Compound  Space group  Case  Functional  Remark  Highest optical phonon frequency at Γ [cm⁻¹]  expt.
cubic CuH3Sr  Pm-3m  -  DFT (PBEsol)  without LO-TO splitting  1022  -
cubic CoPtSi  F-43m  -  DFT (PBE)  without LO-TO splitting  371  -
B8 AlP  -  +1% biaxial strain in the (0001) plane, other dimensions held  r2SCAN meta-GGA  without LO-TO splitting  452  -
zinc-blende GeSi  -  -2.25% biaxial strain in the (001) plane  DFT (PBEsol)  without LO-TO splitting  424  Si0.5Ge0.5 (diamond-type random alloy, Fd-3m): highest zone-centre phonon 490 cm⁻¹ (film, 300 K, Raman scattering)
Hf3ZrO8  P-42m  -3% uniaxial strain along [001], other dimensions held  DFT (PBEsol)  without LO-TO splitting  715  -
monoclinic Mo2TaW  P2/m  -  DFT (PBE)  without LO-TO splitting  234  -
cubic BiCaHg  F-43m  -  r2SCAN meta-GGA  without LO-TO splitting  138  -
trigonal Cd2S3SeZn2  P3m1  +1.5% biaxial strain in the (0001) plane  DFT (PBEsol)  without LO-TO splitting  326  -
monoclinic SSeZr  C2/m  +1.5% uniaxial strain along [010]  optB88-vdW  without LO-TO splitting  303  -
tetragonal CSi3  P-4m2  -  DFT (PBEsol)  without LO-TO splitting  626  -
tetragonal AuInO  P4/mmm  -  MACE-MPA-0 (machine-learned potential)  without LO-TO splitting  277  -
B2 ZrCo  Pm-3m  -  PET-OMat-S (machine-learned potential)  without LO-TO splitting  175  -
cubic Ba2O6SnTi  Fm-3m  +2% biaxial strain in the (001) plane, other dimensions held  DFT (PBE)  without LO-TO splitting  672  -
tetragonal Ca2Cl2O2Zn  I4/mmm  at 10 GPa  PBEsol+D3  without LO-TO splitting  726  -
B1 SZn  -  -  DFT-LDA  without LO-TO splitting  113  SZn (F-43m): highest zone-centre phonon 278 cm⁻¹ (at 16 K, by Raman scattering)
rock-salt PbSe  -  -2% biaxial strain in the (111) plane  DFT (PBEsol)  without LO-TO splitting  63  unstrained PbSe (NaCl type, Fm-3m): zone-centre TO phonon 44 cm⁻¹ (77 K)